DFT results

When Sn₂Cd₃SeTe₄ [R3̄m] (at the lattice parameters of Sn₂Ge₃SeTe₄) is calculated with rVV10 (remark: without LO-TO splitting), the highest phonon wavenumber at q = 0 (without LO–TO splitting) is 129 1/cm.

We ran DFT (r2SCAN) on cubic BAs [F4̄3m] (+3% uniaxial strain parallel to [001]) (remark: without LO-TO splitting) and found that its highest phonon wavenumber at q = 0 (without LO–TO splitting) is 684 1/cm. Measurements on unstrained BAs (zinc blende, F-43m) find a highest zone-centre phonon of 698 cm⁻¹ (single crystal, 294 K, Raman spectroscopy).

When MoAs₂ [C2/m] (+1.5% uniaxial strain parallel to [001]) is calculated with DFT (r2SCAN) (remark: without LO-TO splitting), the highest phonon wavenumber at q = 0 (without LO–TO splitting) is 303 1/cm.

When Cd₂Hg₄SOTe₄ [C2] is calculated with SevenNet-0+D3(BJ) (machine-learned potential) (remark: doubtful: it relaxed to a cell whose proportions differ from the given one's by over 8%; without LO-TO splitting), the highest phonon wavenumber at q = 0 (without LO–TO splitting) is 338 1/cm.

We ran HSE12s on MoP [P-6m2] (remark: without LO-TO splitting) and found that its highest phonon wavenumber at q = 0 (without LO–TO splitting) is 429 1/cm. Experimentally, it has a highest zone-centre phonon of 409 cm⁻¹ (single crystal, Raman at room temperature).

When Cd₂GeO₄ [I4̄2m] is calculated with AM05 (remark: without LO-TO splitting), the highest phonon wavenumber at q = 0 (without LO–TO splitting) is 690 1/cm.

When BeCu₂PbTe₄ [I4̄] is calculated with PET-OMat-S (machine-learned potential) (remark: without LO-TO splitting), the highest phonon wavenumber at q = 0 (without LO–TO splitting) is 414 1/cm.

When LaPt₂Al₂ [P4/mmm] (at the lattice parameters of LaPt₂Zn₂) is calculated with DFT (r2SCAN) (remark: without LO-TO splitting), the highest phonon wavenumber at q = 0 (without LO–TO splitting) is 358 1/cm.

We ran DFT-PBEsol on TlMgGaCl6 [P312] (on the lattice of TlMgInCl6) (remark: without LO-TO splitting) and found that its highest phonon wavenumber at q = 0 (without LO–TO splitting) is 282 1/cm.

When Ir₅Rh₃ [P4/mmm] is calculated with SevenNet-l3i5 (machine-learned potential) (remark: without LO-TO splitting), the highest phonon wavenumber at q = 0 (without LO–TO splitting) is 191 1/cm.

When MnRh₂Al₃ [P4/mmm] is calculated with DFT-PBEsol (remark: without LO-TO splitting), the highest phonon wavenumber at q = 0 (without LO–TO splitting) is 408 1/cm.

We ran rVV10 on Hf₂ZrS₃Se₃ [P3m1] (P = 2 GPa) (remark: without LO-TO splitting) and found that its highest phonon wavenumber at q = 0 (without LO–TO splitting) is 318 1/cm.

We ran DFT (r2SCAN) on Cd2SeTe [I-42d] (at 1.5 GPa) (remark: without LO-TO splitting) and found that its highest phonon wavenumber at q = 0 (without LO–TO splitting) is 189 1/cm.

When Rb2NaNbO4 [I-42m] is calculated with DFT-PBEsol (remark: without LO-TO splitting), the highest phonon wavenumber at q = 0 (without LO–TO splitting) is 796 1/cm.

We ran DFT-PBEsol on MgBi4O8 [P-1] (+2% biaxial strain in the (001) plane) (remark: without LO-TO splitting) and found that its highest phonon wavenumber at q = 0 (without LO–TO splitting) is 517 1/cm.

We ran DFT-PBEsol on ZnSe [P3m1] (remark: without LO-TO splitting) and found that its highest phonon wavenumber at q = 0 (without LO–TO splitting) is 245 1/cm. Measurements on ZnSe (zincblende, F-43m) find a highest zone-centre phonon of 207 cm⁻¹ (Raman scattering).

We ran SevenNet-0 (machine-learned potential) on AgPS [Pnma] (remark: without LO-TO splitting) and found that its highest phonon wavenumber at q = 0 (without LO–TO splitting) is 438 1/cm.

When Tl₂CaGeS₄ [I4̄2m] is calculated with DFT (LDA) (remark: without LO-TO splitting), the highest phonon wavenumber at q = 0 (without LO–TO splitting) is 358 1/cm.

We ran hybrid DFT (HSE06) on A15 Ta3Au [Pm-3n] (+0.5% biaxial strain in the (001) plane) (remark: without LO-TO splitting) and found that its highest phonon wavenumber at q = 0 (without LO–TO splitting) is 250 1/cm.

We ran hybrid DFT (HSE06) on FeNi₃Al₄ [P4/mmm] (+2.4% biaxial strain parallel to (100)) (remark: without LO-TO splitting) and found that its highest phonon wavenumber at q = 0 (without LO–TO splitting) is 407 1/cm.

We ran rVV10 on TlNbOBr₄ [C2] (sheared by +3.6% between the [010] and [100] axes) (remark: without LO-TO splitting) and found that its highest phonon wavenumber at q = 0 (without LO–TO splitting) is 646 1/cm.

When B3PAsSb [Imm2] (at 3 GPa) is calculated with DFT-PBEsol (remark: without LO-TO splitting), the highest phonon wavenumber at q = 0 (without LO–TO splitting) is 738 1/cm.

We ran PET-MAD-S 1.6 (machine-learned potential) on Hg₄MgS₅ [R3m] (remark: without LO-TO splitting) and found that its highest phonon wavenumber at q = 0 (without LO–TO splitting) is 357 1/cm.

When Sr₂ScSbO₆ [C2/m] is calculated with DFT-PBEsol (remark: without LO-TO splitting), the highest phonon wavenumber at q = 0 (without LO–TO splitting) is 769 1/cm.